Calculations on tetragonal O4SrW with PBEsol yield a bulk elastic modulus of 72 GPa. When O4SrW (I41/a) is measured, the bulk modulus is 63 GPa (scheelite, powder, ADXRD in diamond-anvil cell).

With PET-OMAD-S (machine-learned potential), we obtain for C2GaPZr4 (space group P-6m2) a bulk elastic modulus of 140 GPa.

Calculations on Ag5AuHf4Pd2 (space group I4mm) with MACE-MPA-0 (machine-learned potential) yield a bulk elastic modulus of 140 GPa.

Calculations on Ni7Ge2Si (space group I4/mmm) with PBEsol yield a bulk elastic modulus of 190 GPa.

Calculations on Zr4PtCu (space group P4/mmm) with MACE-MPA-0 (machine-learned potential) yield a bulk elastic modulus of 148 GPa.

Calculations on Fe6GaAl (space group P4/mmm) with MACE-MPA-0 (machine-learned potential) yield a bulk elastic modulus of 151 GPa.

With PBEsol, we obtain for CsRb2K2LiBi2 (space group R-3m) a bulk elastic modulus of 12 GPa.

Calculations on Al3Co3Li3Nb2Ta (space group Imm2) with HSE06 yield a bulk elastic modulus of 165 GPa.

With PET-OMat-S (machine-learned potential), we obtain for MnFe2Ni (space group I4/mmm) a bulk elastic modulus of 159 GPa.

Calculations on Cs3Rb2CuBiSb (space group R3m) with PET-OMat-S (machine-learned potential) yield a bulk elastic modulus of 12 GPa.

Calculations on AlTi3V2 (space group Cmmm) with HSEsol yield a bulk elastic modulus of 143 GPa.

With PET-OMAD-S (machine-learned potential), we obtain for Al4HfTi2 (space group I4/mmm) a bulk elastic modulus of 103 GPa.